DFT results

| Compound | Symmetry | Case | Method | Remark | Result | measured |
|---|---|---|---|---|---|---|
| Ni3MgO4 | Pm-3n | - | r²SCAN | - | density of states within about 0.4 eV of the Fermi energy 0.238 states/eV per atom | - |
| diamond (C) | - | +1% biaxial strain in the (111) plane | PBEsol | - | static dielectric constant κ 5.9 | unstrained C (diamond, Fd-3m): static permittivity = 5.5 |
| HfCoB2 | I-4m2 | - | PBEsol | - | calculated density 10.53 g/cm3; mean NN distance 2.002 Å; unit-cell parameter a 3.121 Å; c 16.78 Å; mean distance between the hafnium site and the 7 closest atoms 2.499 Å | - |
| MgPb2TeO6 | Fm-3m | - | r²SCAN | - | lowest optical phonon frequency at Γ (imaginary shown as negative) -97.64 cm^-1 | - |
| Mg4As2O9 | P-3c1 | -3.6% biaxial strain in the (0001) plane, other dimensions held | PBE | - | mean NN distance 1.866 Å; d_min(Mg–first shell) 1.970 Å; distance from Mg to its farthest first-shell neighbor 2.150 Å | - |
| MgMn6Ga6 | P6/mmm | - | MACE-MPA-0 (machine-learned potential) | - | bulk modulus B_0 80 GPa | - |
| LiInOTe | Pmm2 | -1.6% biaxial strain in the (001) plane | PBEsol+D3 | - | density of states within about 0.2 eV of the Fermi energy 0.232 states/eV per atom; ⟨v_F⟩ 5.055 10⁵ m/s | - |
| Pb3Ge2Se5 | R-3m | at 2 GPa | PBE | - | volume per atom 26.1 Å^3/atom | - |
| wurtzite AlP | P63mc | at 0.5 GPa | PBE0@PBE | - | computed minimum vertical band gap 3.905 eV | AlP (F-43m) at ambient pressure: smallest direct gap = 3.6 eV (298 K, at zone centre) |
| 1T-HfSe2 | P-3m1 | at 2 GPa | PET-OMat-S+D3(BJ) (machine-learned potential) | - | lowest optical phonon frequency at Γ (imaginary shown as negative) 95.39 cm^-1 | - |
| YScAl4N6 | Cm | +1.5% biaxial strain in the (001) plane, other dimensions held | PBE | - | conduction-band effective mass 0.43 m₀ | - |
| MnZnHf2O6 | R3 | on the lattice of MnZnTi2O6 | PBE | - | computed energy band gap 1.64 eV | - |
| SrBaHf2O6 | Fm-3m | - | PBE | doubtful | direction-averaged hole mass m_h (harmonic mean) 1.259 m₀ | - |
| β-FeB | Pnma | - | PBEsol | - | calculated density 6.947 g/cm3; mean NN distance 1.987 Å; unit-cell parameter a 4.602 Å; b 2.522 Å; c 5.492 Å; mean distance between the boron site and the 8 closest atoms 2.057 Å | density = 6.706 g/cm³ (X-ray), a = 5.51, b = 2.95, c = 4.06 Å (powder, room-temperature XRD, on the paper's own axes) |
| YScAlN3 | Cm | +3% uniaxial strain along [010] | PBEsol | - | computed minimum vertical band gap 0.866 eV | - |
| cubic perovskite BaTiO3 | - | +1.5% uniaxial strain along [111] | GW (G0W0 from PBE) | - | computed minimum vertical band gap 3.124 eV | unstrained BaTiO3 (Pm-3m): band gap = 3.41 eV (thermal gap from high-temperature equilibrium conductivity (above 600 C), conductivity minimum vs PO2) |
| Ga4Te2SeS | Pm | - | SCAN | - | direction-averaged hole mass m_h (harmonic mean) 0.254 m₀ | - |
| VMn7C2 | P4/mmm | - | r²SCAN | doubtful | magnetic moment 1.67 Bohr magnetons per atom | - |
| SnSiO4 | P21 | - | PBE | doubtful | direction-averaged hole mass m_h (harmonic mean) 4.195 m₀ | - |
| MgHf2O5 | Cmcm | -0.8% uniaxial strain along [010] | r²SCAN | - | unit-cell parameter a 3.951 Å; b 10.18 Å; c 10.38 Å; calculated density 7.339 g/cm3; mean NN distance 2.005 Å; d_min(Hf–first shell) 1.961 Å | - |
| TiHf2O6 | C222 | - | SevenNet-l3i5 (machine-learned potential) | - | modulus of rigidity (Hill average) 15.05 GPa; Young's modulus E in the Hill approximation 42.11 GPa; Poisson's ratio (Hill) 0.399; aggregate compressional wave velocity V_P 4.751 km s⁻¹; speed of sound (shear waves, polycrystal) 1.949 km s⁻¹; Debye temperature (elastic) 229.9 K | - |
| LuCu2Li | Fm-3m | - | vdW-DF-cx | - | c44 15.46 GPa; Poisson's ratio (Hill) 0.419; aggregate compressional wave velocity V_P 3.473 km s⁻¹; speed of sound (shear waves, polycrystal) 1.299 km s⁻¹; Debye temperature (elastic) 173.4 K | - |
| Ge3Si11 | R3m | - | GFN1-xTB (tight binding) | - | conduction-band effective mass 0.34 m₀ | - |
| Mg2SnGeN4 | Pc | - | PBEsol | - | d_min(Mg–first shell) 2.054 Å; distance from Mg to its farthest first-shell neighbor 2.118 Å | - |